rhombohedral CoPb2TeO6 (R-3), uniaxial strain ∥ [0001]: +3.6% by HSE12s => max. atomic spin moment ms 2.795 Bohr magnetons [experimental value: unstrained CoPb2TeO6 (monoclinic ordered double perovskite, P21/c): ordered moment 2.43 μB (for Co, 5 K, neutron powder diffraction)]
orthorhombic AlLa3Mg2O8 (Amm2) by LAK (remark: doubtful: it includes the strain energy of another functional's geometry) => ΔHf -3.1 eV atom⁻¹
monoclinic Al10In2AsP7Sb4 (Cm) by SevenNet-0 (machine-learned potential) => compression modulus 62 GPa
monoclinic AgCNS (C2/c), (100) plane strained biaxially by -1.5%, remaining dimensions unchanged by PBEsol => computed energy gap 2.1 eV [experimental value: AgCNS (C2/c): band gap 3.4 eV (powder, nanostructure, diffuse reflectance)]
CuNi3S4 (P-43m) by PET-OMat-S (machine-learned potential) => volume 16 A^3/atom
tetragonal Ag5Hf (P4/mmm) by MACE-MPA-0 (machine-learned potential) => G_Hill 21.62 GPa, E_VRH 59.89 GPa, second-order elastic constant C11 110.1 GPa, second-order elastic constant C12 61.48 GPa, second-order elastic constant C13 87.40 GPa, second-order elastic constant C33 100.2 GPa
CaPtInSn (Cmc21), at 2 GPa by PBEsol => compression modulus 88 GPa
trigonal Al4Ga2N3As3 (P3m1), uniaxial strain ∥ [1-100]: -0.8% by PET-OMAD-S (machine-learned potential) => ΔE vs. the undeformed cell 0.192 meV per atom, uniaxial normal stress (compression negative) -0.581 GPa
cubic Ag2Se (Pn-3m) by HSE06 => volume 31 A^3/atom [experimental value: Ag2Se (P212121): volume 19.80 Å³/atom (diffraction)]
Nb2V3Mo (R-3m) by SevenNet-0 (machine-learned potential) => second-order elastic constant C44 35.99 GPa, Hill-averaged Poisson ratio 0.409, vL (polycrystal) 5.671 km/s, vt (polycrystal) 2.224 km/s, elastic Debye temperature θD 299.8 K
orthorhombic Al8Co2Ni2W3Ru (Fmmm) by PBEsol (remark: without LO-TO splitting) => highest phonon wavenumber at q = 0 (without LO–TO splitting) 384 1/cm
monoclinic V2CaO2F8 (C2/m), P = 1 GPa by mBEEF => computed direct gap Eg,dir 3.489 eV
TlCu3Se2 (C2/m), -1.5% biaxial strain in the (001) plane by r2SCAN => volume 19 A^3/atom
trigonal W5S6 (P-31c) by HSE06 => computed energy gap 0.0 eV
orthorhombic Au2V (Immm) by PBEsol (remark: not the ground state) => N(E) within ~0.2 eV of EF 1.090 states/eV per atom, mean Fermi speed 2.232 10⁵ m/s, spin polarisation near the Fermi level 70.08 %, G_Hill 48.90 GPa, E_VRH 134.0 GPa, max. atomic spin moment ms 1.552 Bohr magnetons
monoclinic CdCs2SbH (P2_1/m), constrained to the Cs2CdAsH lattice by HSE06 => computed direct gap Eg,dir 1.743 eV, hole effective mass mh* harmonically averaged over directions 0.347 m₀, median energy of optical excitations 4.365 eV